Calculated properties

DFT-r2SCAN gives Al6 Fr1 Li2 Sb3 Te6 [P4̄m2] a formation energy of -0.66 eV/atom.
r2SCAN+U gives HoMn2O4 [P2/m] a density of 6.35 g/cm³ and an energy above competing phases of 38 meV/atom.
DFT-r2SCAN gives the (100) surface of CsAg7Bi8F32 [Imm2] a surface energy of 0.43 J/m2.
r2SCAN+rVV10 gives Mg1 Se5 Sn4 [R3̄m] a bulk modulus of 58 GPa.
r2SCAN+rVV10 predicts that Bi2 Se3 [Pmmn] has a bulk modulus of 34 GPa. In the lab, Bi2 Se3 (R-3m) shows a bulk modulus of 32.9 GPa (powder, equation-of-state fit).
DFT-r2SCAN gives He in an interstitial position in ordered Hf₀.₅Zr₀.₅O₂ [Cmmm] a binding energy of one added He atom of -1.44 eV, a volume that one added He atom takes up of 1.2 Å³ and a change of the cell's net moment with one He atom added of 0.00 μB.
a calculation of effective masses (r2SCAN on HSE06's structure, without spin-orbit coupling) predicts that BiAsO4 [P21/m] has a distance from the electrons' edge to the other spin's of 0.00 eV, an electrons' distance to the next band at their edge of 0.68 eV, a holes' least distance to the next band, among the states near their edge of 0.00 eV, a hole mass in the lightest direction of 0.63 mₑ, a hole mass in the heaviest direction of 4.12 mₑ and a distance from the holes' edge to the other spin's of 0.00 eV.
DFT-HSE06 predicts that Al2 Se1 Si1 [I4̄2d] has a calculated least direct gap of 1.97 eV, a calculated band gap with spin-orbit coupling of 1.77 eV, a density of 2.85 g/cm³ and an energy above competing phases of 68 meV/atom.